Simulation summary

GaO$_{3}$Sc [Pnma], -1.5% uniaxial strain along [001]; PBE; strain energy per atom: 1.760 meV/atom; uniaxial tensile stress (negative in compression): -3.508 GPa
CuO$_{2}$Sn [P4mm]; LDA; density of states within about 0.2 eV of the Fermi energy: 0.448 states/eV per atom; ⟨v$_{F}$⟩: 3.268 10⁵ m/s
ordered Cd$_{0.5}$Zn$_{0.5}$Se [R3m], +1% biaxial strain in the (0001) plane; PBE+D3(BJ); calculated VBM–CBM gap: 0.72 eV [lab value: unstrained Cd0.5Zn0.5Se (alloy, F-43m): band gap 2.1 eV (experimental value quoted from Adachi's 2009 compilation)]
KLaO$_{6}$Ti$_{2}$ [P4/mmm]; r2SCAN; calculated lowest direct band-gap energy E$_{dir}$: 2.629 eV
MgO$_{3}$Zn$_{2}$ [P3m1], +2.25% biaxial strain in the (0001) plane, other dimensions held; PBE; strain energy per atom: 10.50 meV/atom; ⟨σ$_{∥}$⟩ (tension positive): 5.989 GPa
NaBaCeAsO6 [F-43m], -1.5% biaxial strain in the (001) plane; PBEsol; V/N: 13.2 Å^3/atom
MoO$_{6}$Re [P4/mmm], -2% biaxial strain in the (001) plane; CHGNet 0.3.0 (machine-learned potential); V/N: 13.5 Å^3/atom
tetragonal lead(II) titanate [P4mm]; WC; lowest ω$_{opt}$(Γ) (< 0 if imaginary): 75.45 1/cm
Al$_{2}$NiTi [Pmc2$_{1}$], +3% biaxial strain in the (100) plane; PET-MAD-S 1.6 (machine-learned potential); V/N: 14.7 Å^3/atom
NiTa$_{2}$ [I4/mcm], on the lattice of Zr2Ni; PBEsol; ⟨d$_{NN}$⟩: 2.681 Å; mean bond length between the Ta site and its 15 nearest neighbours: 3.118 Å
diindium monoxide (In$_{2}$O) [Pn-3m]; LDA; density of states within about 0.2 eV of the Fermi energy: 0.521 states/eV per atom
LaO$_{7}$ScSi$_{2}$ [C2], at 12 GPa; PBEsol; V/N: 11.6 Å^3/atom
titanium(III) nitride (TiN); LDA; density of states within about 0.2 eV of the Fermi energy: 0.404 states/eV per atom; ⟨v$_{F}$⟩: 7.304 10⁵ m/s
Cd$_{2}$HgS$_{3}$ [Imm2], -2.25% biaxial strain in the (001) plane; PBE; calculated VBM–CBM gap: 0.53 eV
Sn5GeSi10 [P2]; LDA (remark: doubtful: it includes the strain energy of another functional's geometry); heat of formation: 0.12 eV/atom
ZnSnO3 [R32]; r2SCAN (remark: without LO-TO splitting); highest phonon wavenumber at q = 0 (without LO–TO splitting): 674 1/cm